First-principles data

At the DFT (LDA) level, TiTaWAl (F4̄3m, #216) shows a mean Fermi velocity ⟨v_F⟩ of 2.133 10⁵ m/s, an isotropic shear modulus μ (Hill approximation) of 60.11 GPa, an aggregate Young's modulus Y (VRH) of 163.9 GPa, an elastic stiffness coefficient c11 of 242.5 GPa, an elastic stiffness coefficient c12 of 179.2 GPa and an elastic stiffness coefficient c44 of 92.21 GPa.

According to GAM, ZnTa₂O₆ (Imm2, #44) has a volume of 12.5 Å³ per atom. Experiment gives ZnTa2O6 (Pbcn) a volume of 11.32 Å³/atom (diffraction).

At the AM05 level, LaCu₂Al₃ (P6/mmm, #191) shows a minimum optical phonon frequency ω_min at the Γ point (imaginary modes negative) of 120.6 cm-1.

At the MS-B86bl level, Sr₂PBr (I4₁/amd, #141) shows an enthalpy of formation of -1.60 eV per atom.